Calculated properties

| compound | symmetry | case | theory | atomic volume [Å³ per atom] | experimental value |
|---|---|---|---|---|---|
| Cs3Sb | Fm-3m | P = 2 GPa | LDA | 38.5 | - |
| Ir | - | - | TPSS | 14.3 | volume = 14.15 Å³/atom (diffraction) |
| LiMgP | Pnma | - | PBEsol | 17.9 | - |
| V2WMoS8 | Pmm2 | biaxial ε_∥ = -3%, (010) plane | PBE+D3(BJ) | 16.0 | - |
| La2Zr2O7 | Cmc21 | - | PBEsol | 14.6 | La2Zr2O7 (Fd-3m): volume = 14.35 Å³/atom (diffraction) |
| Ge2SiC | P3m1 | P = 1.5 GPa | GFN1-xTB (tight binding) | 17.5 | - |
| Sb4Se3SI4 | Pm | - | PET-OMAD-S+D3(BJ) (machine-learned potential) | 27.7 | - |
| RhIr3O8 | P2/m | - | PBE | 10.8 | - |